Simulation summary

1. ZnAuSrSi2 [No. 22]: r²SCAN lattice constant a 6.099 Å, lattice constant b 6.100 Å, lattice constant c 10.36 Å, density 7.002 g/cm³, mean distance to the nearest neighbour 2.636 Å, mean distance from Au to its 4 nearest neighbours 2.569 Å
2. LiZrPdAl [F-43m]: r²SCAN lattice constant a 6.337 Å, density 6.043 g/cm³, mean distance to the nearest neighbour 2.744 Å
3. NaLi2AcP2 [P-3m1]: r²SCAN lattice constant a 4.407 Å, lattice constant c 7.252 Å, density 4.437 g/cm³, mean distance to the nearest neighbour 2.745 Å, shortest distance from P to its first shell of neighbours 2.637 Å, longest distance from P to its first shell of neighbours 3.169 Å
4. InGa6As5Sb2 [Imm2]: r²SCAN lattice constant a 4.143 Å, lattice constant b 4.151 Å, lattice constant c 41.04 Å, density 5.417 g/cm³, mean distance to the nearest neighbour 2.521 Å, shortest distance from Ga to its first shell of neighbours 2.481 Å
5. TaAg3Te4 [No. 215]: r²SCAN lattice constant a 6.447 Å, density 6.290 g/cm³, mean distance to the nearest neighbour 2.715 Å
6. Bi4O7 [No. 2], -1.5% (100) biaxial strain: r²SCAN lattice constant a 6.816 Å, lattice constant b 6.901 Å, lattice constant c 7.700 Å, density 9.341 g/cm³, mean distance to the nearest neighbour 2.132 Å, shortest distance from Bi to its first shell of neighbours 2.066 Å; vs measured: Bi4O7 (P-1): a = 6.725, b = 6.995, c = 7.796 Å (295 K, synchrotron and neutron powder diffraction, on the paper's own axes)
7. SrRhGe3 [I4mm], at 5 GPa: r²SCAN lattice constant a 4.378 Å, lattice constant c 9.987 Å, density 7.085 g/cm³, mean distance to the nearest neighbour 2.576 Å
8. Si2N2O [Cmc21]: r²SCAN lattice constant a 8.885 Å, lattice constant b 5.501 Å, lattice constant c 4.856 Å, density 2.804 g/cm³, mean distance to the nearest neighbour 1.663 Å, mean distance from Si to its 4 nearest neighbours 1.700 Å; vs measured: a = 8.843, b = 5.473, c = 4.835 Å (diffraction, on the paper's own axes), density = 2.81 g/cm³ (orthorhombic, theoretical (full) density)
9. Mg2SSe [No. 166], -1% (0001) biaxial strain: r²SCAN lattice constant a 3.730 Å, lattice constant c 18.56 Å, density 3.555 g/cm³, mean distance to the nearest neighbour 2.635 Å, shortest distance from Mg to its first shell of neighbours 2.617 Å, longest distance from Mg to its first shell of neighbours 2.687 Å
10. IrMn3Hf2 [No. 166], -1% (11-20) biaxial strain: r²SCAN (remark: not the ground state) lattice constant a 5.111 Å, lattice constant c 12.51 Å, density 12.48 g/cm³, mean distance to the nearest neighbour 2.696 Å, shortest distance from Mn to its first shell of neighbours 2.550 Å, longest distance from Mn to its first shell of neighbours 3.019 Å
11. Mo5V3 [No. 123], -1% (001) biaxial strain: r²SCAN lattice constant a 3.053 Å, lattice constant c 12.41 Å, density 9.085 g/cm³, mean distance to the nearest neighbour 2.652 Å, shortest distance from V to its first shell of neighbours 2.644 Å, longest distance from V to its first shell of neighbours 2.660 Å
12. PtSrGe3 [No. 42]: GGA-PBEsol lattice constant a 6.322 Å, lattice constant b 6.367 Å, lattice constant c 10.06 Å, density 8.213 g/cm³, mean distance to the nearest neighbour 2.643 Å, mean distance from Pt to its 5 nearest neighbours 2.489 Å
13. Na2CsP [No. 59]: HSE lattice constant a 4.978 Å, lattice constant b 6.965 Å, lattice constant c 7.382 Å, density 2.723 g/cm³, mean distance to the nearest neighbour 3.130 Å
14. ZnBeTe2 [No. 115]: r²SCAN lattice constant a 4.152 Å, lattice constant c 5.926 Å, density 5.357 g/cm³, mean distance to the nearest neighbour 2.518 Å, shortest distance from Zn to another atom 2.622 Å
15. Pb3SnSe4 [P4/mmm]: r²SCAN lattice constant a 4.343 Å, lattice constant c 12.28 Å, density 7.571 g/cm³, mean distance to the nearest neighbour 3.047 Å
16. ZrHfSe2Te2 [No. 8], -1.5% (100) biaxial strain: r²SCAN+D3(BJ) lattice constant a 14.67 Å, lattice constant b 3.817 Å, lattice constant c 6.608 Å, density 6.868 g/cm³, mean distance to the nearest neighbour 2.729 Å, shortest distance from Zr to its first shell of neighbours 2.675 Å